Calculated properties

Hf4Zr3N in P63/m | r2SCAN | volume: 20.1 Å³ per atom
VPt2Sb3 in Pm | r2SCAN+rVV10 | volume: 21.1 Å³ per atom
Li3Cu3Ni2O8 in R-3m | r2SCAN+U | maximum on-site magnetic moment: 1.67 μB | saturation magnetization: 0.50 T | E(lowest non-FM order) − E(FM): -29 meV per magnetic atom
zinc-blende SrO in F-43m | r2SCAN+rVV10 | formation energy: -2.80 eV/atom [experimental value: SrO (Fm-3m): formation enthalpy -592 kJ/mol (298 K, Kubaschewski thermochemical tables)]
FeAgAl2 in Fm-3m | r2SCAN | volume: 14.2 Å³ per atom
Nb2V10Au3Hg in Pmmm | r2SCAN | formation energy: -0.05 eV/atom
Cu3Mo2O9 in P-1 | r2SCAN+U+rVV10 | total magnetic moment per atom: 0.00 Bohr magnetons per atom
SnGe2O5 in P-3 | r2SCAN+rVV10 | formation energy: -1.75 eV/atom
InTi2Se4 in Fd-3m, double counting: fixed, bands: pbesol, kelvin: 600 | PBEsol+DMFT at 600 K with a fixed double counting, paramagnetic | Eg (DMFT, paramagnetic): 0.0 eV | DMFT mass renormalization: 2.30 | Sommerfeld coefficient γ per formula unit from DMFT: 49.8 mJ/(mol K²) | largest long-lived local moment along one axis in paramagnetic DMFT: 1.05 μB | largest DMFT instantaneous on-site magnetic moment (z component): 1.73 μB
Sr2NiPd6 in R-3m | r2SCAN | volume: 18.7 Å³ per atom
Ru2TaIn in Fm-3m | the RPA on the bulk modulus (on r2SCAN's orbitals) | random phase approximation (RPA) bulk modulus B: 236 GPa
GaMoO2 in P2/m | r2SCAN | D_calc: 6.72 g/cm³ | energy relative to the most stable decomposition products: 166 meV atom⁻¹ | crystal binding energy relative to isolated atoms: 5.09 eV/atom
yttrium oxycyanamide (Y2O2(CN2)) in Immm, (011) facet | r2SCAN | specific surface energy: 0.64 J/m²
MgTi4Mn2 (02-27) surface in R-3m | r2SCAN | E_vac − EF: 3.39 eV
SrZnSnSe4 in Fdd2 | r2SCAN | total magnetic moment per atom: 0.00 Bohr magnetons per atom
VCr2B4 in Immm | r2SCAN | shear modulus of elasticity: 222 GPa | Young's modulus: 502 GPa
YRuGaSb3 in I4/mmm | r2SCAN+rVV10 | total magnetic moment per atom: 0.00 Bohr magnetons per atom
Fe9BeAl17 in I4mm, double counting: fixed, bands: r2scan, kelvin: 600 | r2SCAN+DMFT at 600 K with a fixed double counting, paramagnetic | Eg (DMFT, paramagnetic): 0.0 eV
Zn3O2Se in P61 | r2SCAN+rVV10 | total magnetic moment per atom: 0.00 Bohr magnetons per atom
Y2MgO4 in P-3m1 | r2SCAN | formation energy: -3.53 eV/atom
Zn2MoO5 in P21/c | r2SCAN | volume: 12.8 Å³ per atom
V3Fe5Zn2 in P4mm | r2SCAN | D_calc: 7.27 g/cm³ | energy relative to the most stable decomposition products: 59 meV atom⁻¹ | crystal binding energy relative to isolated atoms: 4.09 eV/atom | electronic DOS g(EF): 0.53 per eV per atom
SrLaCrTcO6 in P21 | HSE06 | calculated electronic band gap: 2.74 eV
CsYMo2O8 in Pccm | HSE06 | calculated smallest direct gap: 5.00 eV
CrTi2O6 in P42/mnm | HSE06 | calculated electronic band gap: 1.66 eV
SrHfSnS5 in C2/m | r2SCAN | calculated electronic band gap: 1.09 eV
Mg3Be2(CN2)5 (113) surface in C2/m | r2SCAN (remark: may be polar) | specific surface energy: 0.52 J/m²
arsenic pentafluoride (AsF5) in P63/mmc | r2SCAN+rVV10 | total magnetic moment per atom: 0.00 Bohr magnetons per atom
K3DyF6 in P-62m | HSE06 (remark: 4f levels left out) | calculated smallest direct gap: 7.94 eV | calculated SOC-corrected band gap: 7.90 eV
Fr2KInCl6 in Fm-3m | HSEsol | volume: 32.6 Å³ per atom
Hf3Si8 in Pmn21, nonmagnetic calculation | r2SCAN | volume: 18.4 Å³ per atom
ScSn3Bi5 in P3m1 | r2SCAN+rVV10 | D_calc: 7.94 g/cm³ | energy relative to the most stable decomposition products: 82 meV atom⁻¹ | crystal binding energy relative to isolated atoms: 3.15 eV/atom | electronic DOS g(EF): 0.15 per eV per atom